1. orthorhombic CuPdSe2 (space group Pmna), neutral V(Se) center, under selenium-rich conditions: r²SCAN formation energy E_f 2.40 eV
2. thortveitite-type indium disilicate, Al(i) center: r2SCAN, against HSE06's band edges trap depth of the deepest defect level, relative to the nearest band edge 1.12 eV
3. triclinic K2(NO2)(NO3) (space group P1), (10-1) slab: r²SCAN surface energy 0.16 J/m^2
4. double perovskite NaGdMgWO6: r²SCAN largest atomic magnetic moment 6.86 Bohr magnetons, μ_0M 0.00 T, E(lowest non-FM order) − E(FM) -1 meV per magnetic atom
5. monoclinic Au3F8 (space group P21/c): r2SCAN+rVV10 theoretical electronic band gap 1.16 eV
6. hexagonal ErNbN2 (space group P63/mmc): r²SCAN heat of formation -1.75 eV per atom
7. Mn6Ni16As7 (space group Fm-3m), (111) surface: r²SCAN r²SCAN ΔE_ads(O) -1.27 eV, r²SCAN ΔE_ads(C) 1.35 eV, carbon adsorption energy minus oxygen adsorption energy with the r2SCAN meta-GGA functional 2.617 eV
8. tetragonal Hg1201 (space group P4/mmm): r²SCAN atomic volume 18.2 Å³ per atom
9. orthorhombic SrPbO3 (space group Pnma): G0W0@r2SCAN theoretical G0W0 band gap 1.63 eV [experiment: band gap = 1.76 eV (optical)]
10. K2NiF4-type Ca2SiO4 (space group I4/mmm): r2SCAN+rVV10 surface energy γ of the (001) face with its energetically favored termination 1.081 J/m^2
11. triclinic AgFeV2O7(112) slab (space group P-1): r2SCAN+U surface energy 0.49 J/m^2
12. orthorhombic ordered Cd0.6Zn0.4Te0.2Se0.8 (space group Imm2), vanadium substitutional on cadmium: the study of a defect in HSE06 (with r2SCAN+rVV10's lattice and size correction) HSE06 donor charge transition level below the conduction band minimum 0.87 eV, distance of the deepest charge transition level from the closer band edge, calculated with HSE06 0.43 eV
13. rhombohedral BiGeTe3 (space group R-3): HSE06 theoretical electronic band gap 1.01 eV
14. hexagonal ordered W0.875Mo0.125Se2 (space group P-6m2): r2SCAN+rVV10 ρ_calc 8.86 g cm⁻³, decomposition energy (negative if stable) 0 meV/atom, atomization energy per atom 5.13 eV per atom
15. Ti3AlC (space group Pm-3m): r²SCAN heat of formation -0.67 eV per atom
16. slaked lime-II: r²SCAN ρ_calc 2.59 g cm⁻³, decomposition energy (negative if stable) 20 meV/atom, atomization energy per atom 4.48 eV per atom [experiment: Ca(OH)2 (P-3m1): cohesive energy = 2097.9 kJ/mol (298 K, standard enthalpy of atomisation); Ca(OH)2 (phase not stated): density = 2.24 g/cm³ (hexagonal)]
17. AuBe5-type ZrNi5, double counting: fixed, kelvin: 600: r2SCAN+DMFT at 600 K with a fixed double counting, paramagnetic DMFT gap in the paramagnetic phase 0.0 eV [experiment: ZrNi5 (AuBe5 type, F-43m): band gap = 0 eV (a metal, no gap)]
18. Y5ZrN6 (space group C2/m), interstitial Cl: r²SCAN total magnetic moment of the cell with one extra Cl atom relative to the pristine cell 0.00 Bohr magnetons
19. cubic La3TiO (space group Pm-3m): PBEsol heat of formation -1.00 eV per atom
20. orthorhombic Ba2PtAu (space group Amm2), neutral V(Au) center: r²SCAN vacancy-induced Δμ_tot 0.00 Bohr magnetons
21. cubic Sr3InO(100) slab (space group Pm-3m): RPBE hydrogen adsorption energy calculated with the RPBE functional -0.52 eV, NH2 adsorption energy using the revised PBE functional of Hammer, Hansen and Nørskov -0.82 eV, difference in adsorption energy (H minus NH2) calculated with the RPBE functional 0.30 eV
22. rhombohedral PbSn(BO3)2 (space group R-3): G0W0 with spin-orbit coupling theoretical electronic band gap 5.61 eV
23. tetragonal double perovskite Sr2CdWO6 (space group I4/m): HSE06 theoretical minimum vertical gap between the valence and conduction bands 4.72 eV, bandgap calculated with spin–orbit coupling (SOC) 4.64 eV, ρ_calc 6.92 g cm⁻³, decomposition energy (negative if stable) 19 meV/atom
24. tetragonal LaMg4Cu2(310) slab (space group P42/mnm): r²SCAN electron work function 3.40 eV